Calculated properties

Q: What does optB88-vdW give for HfSnS2Se2 (P3m1) (at p = 2 GPa)?
A: The volume per atom is 23.7 Å³ per atom.

Task: estimate the GFN1-xTB (tight binding) result for NbMoS4 (P-6m2) (uniaxial [11-20] strain of +0.75%).
Answer: volume per atom 17.1 Å³ per atom

Q: What does rev-vdW-DF2 give for NaPO3 (sodium metaphosphate) (R3m)?
A: The volume per atom is 14.5 Å³ per atom.
As measured, NaPO3 (P21/c) has a volume of 13.12 Å³/atom (diffraction).

Q: What does LDA give for BaSe3 (barium triselenide) (P-421m) (uniaxial [100] strain of +1.5%)?
A: The volume per atom is 26.2 Å³ per atom.
Experiment gives unstrained BaSe3 (P-421m) a volume of 28.15 Å³/atom (diffraction).

Task: estimate the PBE result for Cr2CoTl (Fm-3m).
Answer: volume per atom 15.9 Å³ per atom

Q: What does r2SCAN+rVV10 give for Ni (I4/mmm)?
A: The volume per atom is 10.5 Å³ per atom.
As measured, Ni (Fm-3m) has a volume of 10.94 Å³/atom (diffraction).

Task: estimate the MACE-MPA-0 (machine-learned potential) result for Ba2Ge2O5S (Pmm2).
Answer: volume per atom 16.2 Å³ per atom

Task: estimate the PBE result for Ba2SbPO6 (Fm-3m).
Answer: volume per atom 13.6 Å³ per atom

Task: estimate the PET-MAD-S 1.6 (machine-learned potential) result for Li2BiNbO6 (R-3) (biaxially strained by +0.5% in the (0001) plane).
Answer: volume per atom 11.2 Å³ per atom

Q: What does MACE-MPA-0 (machine-learned potential) give for Ga2AlN3 (Cc)?
A: The volume per atom is 11.3 Å³ per atom.

Q: What does PBEsol give for Cs2Te (cesium telluride) (Fdd2)?
A: The volume per atom is 53.3 Å³ per atom.

Q: What does AM05 give for zinc-blende GaSb (F-43m)?
A: The volume per atom is 28.7 Å³ per atom.

Q: What does PBE give for SrBiCuS3 (Cmcm)?
A: The volume per atom is 23.1 Å³ per atom.

Task: estimate the PBE result for VWB4 (P-6m2).
Answer: volume per atom 8.8 Å³ per atom

Task: estimate the PBEsol result for ordered CdS0.6Se0.4 (R3m) (biaxially strained by +1% in the (0001) plane).
Answer: volume per atom 26.4 Å³ per atom

Q: What does PET-OMat-S (machine-learned potential) give for K2TiMoO6 (P4/mmm)?
A: The volume per atom is 12.4 Å³ per atom.